{"formula": "beta-GaSe", "sg": "P63/mmc", "case": "Co substituting for Se (CoSe), 1-in-16 replacement", "xc": "rVV10", "largest spin moment on one atom [μB]": 1.280}
{"formula": "In4Al4S7I", "sg": "P1", "case": "short dopant–dopant distance", "xc": "LDA", "remark": "doubtful: it includes the strain energy of another functional's geometry", "interaction energy of the pair (negative for attraction) [eV]": 0.386}
{"formula": "YNi2SiP", "sg": "I4mm", "case": "(100) surface, 7.7 Å slab", "xc": "vdW-DF-cx", "work function [eV]": 3.93}
{"formula": "Pd8As2P", "sg": "C2/m", "case": "(100) surface, 20.2 Å slab", "xc": "r2SCAN", "mean distance to the nearest neighbour [Å]": 2.428, "distance between the film's outermost nuclei [Å]": 19.14, "shortest distance between two atoms [Å]": 2.243}
{"formula": "MgAgCu2", "case": "(100) film, ~10 Å thick ({110} of the parent tetragonal lattice), outermost Ag replaced by Pd", "xc": "HSE06", "remark": "doubtful", "work function [eV]": 3.93}
{"formula": "Mg2SiTe4", "sg": "I-42m", "case": "Bi substituting for Si (BiSi), 1-in-8 replacement", "xc": "rev-vdW-DF2", "net spin moment of the cell [μB]": 0.998, "largest spin moment on one atom [μB]": 0.101}
{"formula": "Sr3Ca2Al5Sn", "sg": "P-6m2", "xc": "PET-OMat-S (machine-learned potential)", "formation energy [eV/atom]": -0.35}
{"formula": "RuCo2Al", "case": "(110) film, about 8 Å thick, with Ti for the outermost Al", "xc": "PBEsol", "work function [eV]": 4.67}
{"formula": "Ag2MnF5", "sg": "C2/c", "xc": "PBEsol+DMFT", "largest lasting moment of a d shell in the paramagnet [μB]": 3.929, "largest instantaneous moment of a d shell [μB]": 3.974}
{"formula": "MnBiO4", "case": "(110) film, film thickness ~8 Å, plane indexed on the ordered lattice", "xc": "HSE06", "work function [eV]": 6.77}
{"formula": "HfCo2P2", "sg": "P-3m1", "case": "neutral Co vacancy (VCo), supercell size: 30 atoms", "xc": "HSE06", "density of states within about 0.4 eV of the Fermi level [states/eV per atom]": 0.446}
{"formula": "Ta4Ru3RhGa2Al2", "sg": "Imm2", "xc": "r2SCAN", "mean distance from Ru to its 11 nearest neighbours [Å]": 2.754}
{"formula": "InGa3TeSe3", "sg": "Cm", "xc": "HSE06+D3", "theoretical smallest direct gap [eV]": 1.370}
{"formula": "ScAg2InO4", "sg": "P-3m1", "case": "(10-10) surface, 8.4 Å slab", "xc": "HSE06", "ionization energy [eV]": 6.02}
{"formula": "Ni8P", "sg": "I4/mmm", "case": "(100) surface, 10.9 Å film", "xc": "r2SCAN", "remark": "doubtful", "work function [eV]": 4.39}
{"formula": "Y5ScSiSe3S2", "sg": "Cm", "xc": "PET-MAD-S 1.6 (machine-learned potential)", "volume [Å³/atom]": 22.7}
{"formula": "epsilon-FeSi", "sg": "P213", "case": "Ti substituting for Fe, 12.5% Ti", "xc": "PBE0", "remark": "doubtful", "theoretical widest gap near the Fermi level [eV]": 1.282, "theoretical gap between filled and empty levels [eV]": 1.282, "experiment": "undoped FeSi (B20, P213): band gap 0.06 eV (approximate value)"}
{"formula": "Pb4Cd2TeSSe4", "sg": "C2", "xc": "Hartree-Fock", "remark": "doubtful: it includes the strain energy of another functional's geometry", "energy of mixing from Pb2CdSSe2 and Pb2CdTeSe2 in the Imm2 structure [meV/atom]": -5.063}
{"formula": "TiW", "sg": "R3", "case": "Nb substituting for Ti (12-fold site), 1 in 16", "xc": "HISS", "density of states within about 0.4 eV of the Fermi level [states/eV per atom]": 0.512}
{"formula": "Ba2IrCuO6", "sg": "Fm-3m", "case": "Ag substituting for Cu (AgCu), 1-in-4 replacement", "xc": "r2SCAN", "remark": "doubtful", "density of states within about 0.4 eV of the Fermi level [states/eV per atom]": 0.388, "net spin moment of the cell [μB]": 15.59, "largest spin moment on one atom [μB]": 1.292}
{"formula": "Nb3CN2", "sg": "R32", "xc": "r2SCAN+rVV10", "density of states within about 0.4 eV of the Fermi level [states/eV per atom]": 0.349}
{"formula": "BaTl2S2", "sg": "R-3m", "case": "Cd substituting for Tl (CdTl), 1-in-14 replacement", "xc": "LDA", "remark": "doubtful: the moment doesn't fit the electron count, so bands are partly filled on this k-mesh", "net spin moment of the cell [μB]": 0.863, "largest spin moment on one atom [μB]": 0.243}
{"formula": "NbV4Pt5", "sg": "P4/mmm", "case": "(110) surface, 7.6 Å slab", "xc": "PBEsol", "work function [eV]": 4.81}
{"formula": "Mn3Co5", "sg": "Pmm2", "xc": "MACE-MPA-0 (machine-learned potential)", "elastic Debye temperature [K]": 473.5}
{"formula": "V9Ir", "sg": "C2/m", "case": "(010) surface, 4.2 Å slab", "xc": "HSE06", "work function [eV]": 4.73}
{"formula": "RbCuCl3", "sg": "I4/mmm", "case": "neutral Rb vacancy (VRb), supercell size: 40 atoms", "xc": "HSE12s", "remark": "doubtful", "largest spin moment on one atom [μB]": 0.759}
{"formula": "RuZnO4", "sg": "P2/c", "xc": "LDA", "density of states within about 0.4 eV of the Fermi level [states/eV per atom]": 0.632}
{"formula": "Zn2In2O5", "sg": "R3m", "case": "(11-20) surface, 3.4 Å slab", "xc": "PBEsol", "electron affinity [eV]": 4.76}
{"formula": "TiW2CrN2", "sg": "P4mm", "case": "(110) surface, 6.3 Å slab", "xc": "GAM", "density of states within about 0.2 eV of the Fermi level [states/eV per atom]": 0.641}
{"formula": "Ta2MnSe4", "sg": "P-1", "case": "Fe substituting for Mn, 1 in 4", "xc": "PBEsol", "lattice constant a [Å]": 3.417, "lattice constant b [Å]": 6.268, "lattice constant c [Å]": 7.062, "mean distance from the doped site to its 6 nearest neighbours [Å]": 2.561, "change in volume per atom [%]": -0.976}
{"formula": "Ta8Pt", "sg": "Fmmm", "xc": "r2SCAN+SOC", "density of states within about 0.2 eV of the Fermi level [states/eV per atom]": 0.836}
{"formula": "beta-PtO2", "sg": "Pnnm", "case": "Ge substituting for Pt (GePt), 1-in-8 replacement", "xc": "evGW0@r2SCAN", "remark": "doubtful: the step to a band edge, which was taken from another method's bands, may not hold here", "theoretical widest gap near the Fermi level [eV]": 1.760, "theoretical gap between filled and empty levels [eV]": 1.760, "experiment": "PtO2 (P-3m1): band gap 1.8 eV (nanostructure, quoted from Jin et al.)"}